First-principles data

formula	space group	method	V/N [A^3/atom]	measured
ordered Zr0.5Ti1.5Sb	Pmc21	r2SCAN	19.5	-
ScRhGa	P-62m	r2SCAN	16.8	-
Pr3ReO8	P21/c	r2SCAN	13.7	volume 13.38 Å³/atom (diffraction)
CsPuSe3Tl	P21/m	r2SCAN+rVV10	32.9	-
CsKNa2Se2	P4mm	r2SCAN+rVV10	30.9	-
FeLi2O2	C2/m	r2SCAN+U	8.9	-
BiErS4Tl2	P2/m	r2SCAN+rVV10	26.0	-
BCrV	Cmcm	r2SCAN	10.2	-
Ca2MnPd4Ge3	P-4m2	r2SCAN	18.8	-
Am2Ce5O13	R3m	r2SCAN	14.2	-
Sr2GaGe	Amm2	r2SCAN	29.9	-
GeNi12Sb3	P4/mmm	r2SCAN	12.2	-
Al3Ca2Ir	P63/mmc	r2SCAN	19.5	-
CuLiO8Pr4	Cmmm	r2SCAN	12.7	-
As2Sc6SnTe3	C2/m	r2SCAN	23.9	-
Ag2EuSe4Sn	I222	r2SCAN+rVV10	25.9	-
Au3RhZn6	P21/m	r2SCAN	15.0	-
TlCu(CO3)(OH)	P63/m	r2SCAN+U+rVV10	12.7	-
AlGaSe5Sr2	Cmc21	r2SCAN+rVV10	25.1	-
AlAu6Ba	R-3m	r2SCAN	22.5	-
Y4PtAsTe2	P2/m	r2SCAN+rVV10	26.9	-
YCuO3	P63cm	r2SCAN	12.2	-
CaGa2Y3	Pmc21	r2SCAN	26.1	-
Al2Hf2Sc	P4/mbm	r2SCAN	20.1	-
Al4CaLuNi2	Amm2	r2SCAN	17.5	-
AuCoPd4	Pmmm	r2SCAN	14.9	-
Li2S3U	C2/m	r2SCAN	20.1	-
Ag9Bi2Sr	R-3m	r2SCAN	21.4	-
Am2CoO4	P-1	r2SCAN+U	13.1	-
V2PdPt5	Pbam	r2SCAN	14.8	-
HfRh3Sc2	P4/mmm	r2SCAN	16.9	-
Cu2F3	P-1	r2SCAN+U	12.6	-